{"compound": "NaYO2", "space_group": "R-3m", "system": "(11-20) surface, 5.1 Å film", "method": "PBE", "mean distance to the nearest neighbour [Å]": 2.250, "distance between the film's outermost nuclei [Å]": 3.198, "shortest distance between two atoms [Å]": 2.161}
{"compound": "SnSiC2", "space_group": "P3m1", "system": "Sb substituting for Sn (site 1 of 2), 1 in 8", "method": "PBE", "substitution energy [eV]": 1.63}
{"compound": "LiI", "space_group": "P63mc", "system": "neutral I vacancy, under -1.2% of biaxial strain in the (0001) plane, 36-atom cell", "method": "PBE", "calculated widest gap near the Fermi level [eV]": 2.687, "calculated gap between filled and empty levels [eV]": 0.674, "measured": "LiI (P63mc): optical gap 6.12 eV (film, exciton spectrum)"}
{"compound": "TiPt2S2Se4", "space_group": "P3m1, trigonal", "method": "optB88-vdW", "remark": "doubtful: it includes the strain energy of another functional's geometry", "formation energy [eV/atom]": -0.70}
{"compound": "PtS2", "space_group": "P-3m1", "system": "sheet, 3 layers", "method": "LDA+SOC", "ionization energy [eV]": 5.60}
{"compound": "ZrW2", "space_group": "Fd-3m", "system": "neutral W-on-Zr antisite, 24-atom cell, W-rich", "method": "r2SCAN", "formation energy [eV]": 1.37}
{"compound": "Mg7S6Se", "space_group": "Imm2, orthorhombic", "system": "Sb on the S site (SbS) (site 2 of 3), Sb doping level: 16.7%", "method": "r2SCAN", "remark": "doubtful", "calculated widest gap near the Fermi level [eV]": 0.456}
{"compound": "luzonite-type InGa3P4", "space_group": "P-43m", "method": "PBEsol+D3", "volume [Å³/atom]": 21.4}
{"compound": "CoPt3Ni2", "space_group": "P4/mmm, tetragonal", "method": "PBEsol", "density of states within about 0.2 eV of the Fermi level [states/eV per atom]": 1.352, "spin polarisation near the Fermi level [%]": -48.72, "shear modulus (Hill average) [GPa]": 111.7, "Young's modulus (Hill average) [GPa]": 292.0, "elastic constant C11 [GPa]": 444.1, "elastic constant C12 [GPa]": 139.2}
{"compound": "CoNiGeSi", "space_group": "Pmc21", "system": "(010) surface, 17.2 Å film", "method": "LDA", "density of states within about 0.2 eV of the Fermi level [states/eV per atom]": 0.349}
{"compound": "Rb2SnF6", "space_group": "P-3m1", "system": "(11-20) surface, 9.3 Å film", "method": "PW91", "electron affinity [eV]": 3.61}
{"compound": "PtSn4", "space_group": "Ccce", "method": "PBEsol", "density of states within about 0.4 eV of the Fermi level [states/eV per atom]": 0.379}